DFT results

[rev-vdW-DF2] Cd2Zn3SeTe4 in R3m: average volume per atom = 31 Å3/atom
[PET-OMat-S (machine-learned potential)] gamma-TiCu in P4/nmm, +0.75% biaxial strain in the (110) plane: average volume per atom = 14 Å3/atom; vs measured: unstrained TiCu (P4/nmm): volume = 14.22 Å³/atom (diffraction)
[DFT-PBEsol] Li2CuAlAs2 in R3m: average volume per atom = 17 Å3/atom
[BLYP] NbSiAs in P4/nmm: average volume per atom = 17 Å3/atom; vs measured: volume = 16.04 Å³/atom (diffraction)
[SevenNet-0 (machine-learned potential)] lead chloride in P42/mnm: average volume per atom = 35 Å3/atom; vs measured: PbCl2 (Pnma): volume = 25.91 Å³/atom (diffraction)
[DFT-PBE] BaK2S2 in P-3m1: average volume per atom = 33 Å3/atom
[DFT-PBEsol] Li2YTe2F in Cmmm: average volume per atom = 26 Å3/atom
[MEAM (force field)] γ′-trinickel aluminide, +2.4% uniaxial strain parallel to [001]: average volume per atom = 11 Å3/atom
[MACE-MPA-0 (machine-learned potential)] rock-salt ScP in Fm-3m, at 4 GPa: average volume per atom = 18 Å3/atom; vs measured: ScP (Fm-3m) at ambient pressure: volume = 18.74 Å³/atom (diffraction)
[DFT-PBE] Nb3AsP2 in Imm2, -2% uniaxial strain parallel to [100]: average volume per atom = 16 Å3/atom
[GFN1-xTB (tight binding)] Al3P2As in P3m1: average volume per atom = 21 Å3/atom
[MACE-MPA-0 (machine-learned potential)] FePtNi6 in Pmm2, -0.5% biaxial strain in the (001) plane: average volume per atom = 12 Å3/atom
[MACE-MPA-0 (machine-learned potential)] ZrTi3O8 in C222, -1% uniaxial strain parallel to [001]: average volume per atom = 13 Å3/atom
[DFT-PBE] V3PtZn8 in P4/mmm (remark: not the ground state; doubtful): average volume per atom = 14 Å3/atom
[PET-OMAD-S (machine-learned potential)] Ga3AlN4 in Cm, +1.2% uniaxial strain along [001]: average volume per atom = 11 Å3/atom
[PET-OMat-S (machine-learned potential)] PtNiSi2 in P4mm: average volume per atom = 13 Å3/atom
[DFT-r2SCAN] TlMnF3 in Pm-3m, +1.5% uniaxial strain along [001]: average volume per atom = 15 Å3/atom
[rigid-ion Morse (force field)] Mg6ZnO7 in R-3m, -1.6% uniaxial strain parallel to [0001]: average volume per atom = 9 Å3/atom
[revPBE+D3(BJ)] Sn5Ge11 in P3m1: average volume per atom = 26 Å3/atom
[CHGNet 0.3.0 (machine-learned potential)] BaPbTi2O6 in P4/mmm: average volume per atom = 13 Å3/atom
[DFT-PBE] TiNbO4 in P21: average volume per atom = 10 Å3/atom
[DFT-r2SCAN] In2GaYN4 in Pm: average volume per atom = 15 Å3/atom
[DFT-PBEsol] CdZnO2 in R3m, under an applied pressure of 4 GPa: average volume per atom = 13 Å3/atom
[DFT-PBE] AgInSn in Cm, +2% biaxial strain parallel to (010): average volume per atom = 24 Å3/atom